1. C2H8FN4O4P in Cc, at 4.5 GPa: rVV10 (remark: doubtful: the cell isn't fully relaxed) average volume per atom 7.9 Å³/atom; vs experiment: C2H8FN4O4P (Cc) at ambient pressure: volume = 9.40 Å³/atom (120 K, diffraction)
2. tetragonal Mg$_4$CuGa in I422: PBEsol R(589 nm) 82.87 %, 589 nm refractive index 1.347, extinction coefficient k at 589 nm 5.093, 193 nm refractive index 0.287, extinction coefficient k at 193 nm 1.604
3. monoclinic SnSeO$_5$ in C2/c, at 6 GPa: r2SCAN electron effective mass m* 0.45 mₑ
4. hexagonal Y$_3$NiZn$_2$Al$_3$ in P-62m: MACE-MPA-0 (machine-learned potential) compression modulus 68 GPa
5. rhombohedral InGa$_6$P$_7$ in R3m: MACE-MPA-0 (machine-learned potential) formation energy per atom -0.39 eV/atom
6. monoclinic C$_{16}$H$_{11}$BrO in P2$_1$/c, at 1.5 GPa: DD-PBE0+SOC calculated minimum vertical band gap 3.449 eV
7. hexagonal CrAu$_3$ in P6$_3$/mmc, parallel magnetic moments: PBEsol total magnetic moment per atom 1.05 Bohr magnetons per atom
8. Ni2ZnSi2 in C2/m: r2SCAN density 5.839 g cm⁻³, average nearest-neighbour interatomic distance 2.329 Å, a 5.182 Å, cell length b 6.331 Å, lattice constant c 4.323 Å, conventional-cell β 106.6 deg
9. tetragonal C$_6$H$_8$FNS$_2$ in P4$_1$: rVV10 average volume per atom 9.7 Å³/atom
10. monoclinic Pd$_3$RuTe$_6$ in Cm: r2SCAN calculated bandgap 0.00 eV
11. hexagonal Hf$_6$RhPb$_2$ in P-62m: r2SCAN average volume per atom 21.5 Å³/atom
12. cubic CaFe$_3$O$_4$ in Pm-3m, 120° spin structure: HSE06 (remark: doubtful) calculated minimum vertical band gap 2.808 eV